Calculated properties

Formula, Space group, Case, expt., Functional, Calculated band gap [eV]
Mn3Rh, Pm-3m, -, -, LDA (VWN), 0.00
CsRbPb2I6, Pmn2_1, -, -, DSH, 3.75
RbKZn2As2, P-3m1, -, -, HSE06, 1.17
Nb3W, Pm-3n, +3.38% [001]/[110] shear strain, -, optB88-vdW, 0.00
Ag2ScBSe4, I-4, -, -, mTASK, 2.25
GaIn4P2As3, Imm2, -, -, r2SCAN50, 2.91
Zr2V2SnGe, Imma, -, -, HSE06, 0.00
Sc2InGaN4, R3m, "under uniaxial strain of +2.4% in the [0001] direction, other dimensions fixed", -, HSE06, 1.99
BeZn4S4Te, R3m, "under uniaxial strain of -3.6% in the [11-20] direction, other dimensions fixed", -, HISS, 1.37
Pd7Cd, Fm-3m, -2.4% axial strain in the [110] direction, -, r2SCAN+D3(BJ), 0.00
LaBiO3, R-3, -, -, SCAN0, 5.02
In4P3Sb, R3m, cell parameters taken from In4P3As, -, optB88-vdW, 0.00
Sc4Pt4BiSb3, P-43m, -, -, r2SCANh, 0.97
WAs2, C2/m, +3% axial strain in the [010] direction, -, HSE06, 0.00
K2PdClBr3, Amm2, -, -, r2SCAN+SOC, 1.38
Pt3Rh, Pm-3m, -, -, HSE12, 0.00
Sn3Si7, I-4m2, "biaxially strained by -1.5% in the (001) plane, cell otherwise fixed", -, HSE12s, 0.00
NiAuSn2, P-3m1, -, -, PBEsol, 0.00
Li2Ga2S3Se, C2, -, -, HSE06, 3.91
GeSnO3, R-3c, -, -, GW (G₀W₀@PBE), 3.13
CoSn, P2_1/m, -, "CoSn (P6/mmm): band gap = 0 eV (metallic, no gap)", r2SCAN, 0.00
BaTe3, C2/m, -, -, mBEEF, 0.00
InCu2SiS4, I-42m, -, -, HSE06, 0.00
K4Cu4SeS3, Imm2, +1.2% biaxial strain in the (010) plane, -, HSE06, 1.46
Ba4SrAu2S7O, Cm, -, -, HSE06, 1.14
Ag4Pt2GaSi, P-6m2, cell parameters taken from Mg4Pt2GaSi, -, r2SCAN+rVV10+SOC, 0.00
NiPbO3, R-3, -, -, HSEsol, 1.79
Bi2SO6, Ccce, -, -, r2SCAN+D4, 2.97
Rb2InBr5, P4/mmm, -, -, DD-r2SCANH+SOC, 4.66
Ti2RuB2, P4/mbm, -, -, r2SCAN, 0.00
Cs2HfCl6, Fm-3m, -, "optical gap = 5.6 eV (powder, photoluminescence excitation maximum of the intrinsic 375 nm emission)", HSE06, 5.64
InGaSSe2, Cc, -, -, HSE06, 2.46